Formula & Space group & System & measured & Theory & Remark & Calculated VBM–CBM gap [eV] \\
\hline
WMo$_{3}$S$_{8}$ & Pmm2, No. 25 & +2.4% biaxial (010) strain at constant perpendicular cell length & - & PBE+D3(BJ) & - & 0.61 \\
MgSn$_{5}$O$_{6}$ & P4mm, No. 99 & - & - & HSE06@PBE & - & 0.95 \\
CaBi$_{2}$SnO$_{6}$ & R-3, No. 148 & (0001) plane strained biaxially by -1.5% & - & SCAN & - & 2.87 \\
TiSiC$_{2}$ & P3m1, No. 156 & -1% uniaxial strain parallel to [0001] & - & GW (G₀W₀@PBE) & doubtful: the step to a band edge, which was taken from another method's bands, may not hold here & 1.75 \\
SrCaSi & Pnma, No. 62 & (001) plane strained biaxially by +1% & - & TPSS & - & 0.49 \\
Bi$_{2}$S$_{3}$ & - & two-dimensional (2D) nanosheet & - & LDA & - & 0.95 \\
GeTiO$_{3}$ & P4mm, No. 99 & - & - & vdW-DF & - & 2.00 \\
Ru2SiO & P-6m2 & - & - & PBEsol & - & 0.00 \\
MgZn$_{5}$Se$_{6}$ & P3m1, No. 156 & (10-10) plane strained biaxially by -0.8% & - & HSE06@PBE & - & 2.66 \\
CsK$_{3}$Cl$_{4}$ & Pm-3m, No. 221 & (001) plane strained biaxially by -1.6% & - & WC & - & 4.60 \\
SnSi$_{4}$C$_{5}$ & P3m1, No. 156 & (0001) plane strained biaxially by +1.6% & - & GW (G₀W₀@PBE) & - & 1.45 \\
HfTi2MoN4 & P3m1 & - & - & SCAN & - & 0.00 \\
Hf$_{3}$Zr$_{4}$Sn & Pmm2, No. 25 & - & - & LDA & - & 0.00 \\
Hf$_{3}$TiN$_{4}$ & R-3m, No. 166 & - & - & optB88-vdW & - & 0.00 \\
ZrTi3Nb2N6 & P4/mmm & - & - & r2SCAN & - & 0.00 \\
YScAl$_{2}$N$_{4}$ & Pmm2, No. 25 & Pmm2 ordering, 46% unlike pairs & - & PBEsol & - & 0.73 \\
MgAl & R-3m, No. 166 & - & MgAl (phase not stated): band gap = 0 eV (metallic, no gap) & PBE+D4 & - & 0.00 \\
tetragonal PbTiO$_{3}$ & P4mm, No. 99 & +3.6% biaxial (100) strain at constant perpendicular cell length & - & HSE06 & - & 3.03 \\
InGa$_{3}$Sb$_{4}$ & Pm, No. 6 & -4.5% uniaxial strain parallel to [001] & unstrained Ga0.75In0.25Sb (alloy, F-43m): band gap = 0.5 eV (polycrystal, 300 K, electrical and optical) & PBE & - & 0.00 \\
CsLuC$_{2}$O$_{6}$ & C2/c, No. 15 & external pressure of 5 GPa & - & HSE06@PBE & - & 6.64 \\
perite (PbBiO$_{2}$Cl) & - & (100) plane strained biaxially by -3% & PbBiO2Cl (Cmcm): optical gap = 2.45 eV (at an unstated temperature, by diffuse reflectance, on a powder) & HSE06@PBE & - & 2.77 \\
HfZrN$_{2}$ & P-6m2, No. 187 & (10-10) plane strained biaxially by +1.5% & - & PBEsol & - & 0.00 \\
Zr$_{3}$Si$_{3}$N$_{8}$ & R3, No. 146 & in the unit cell of Ge$_{3}$Si$_{3}$N$_{8}$ & - & PBEsol & - & 1.60 \\
HfZrSi$_{2}$O$_{8}$ & Amm2, No. 38 & external pressure of 1.5 GPa & - & HSE06@PBE & - & 4.47 \\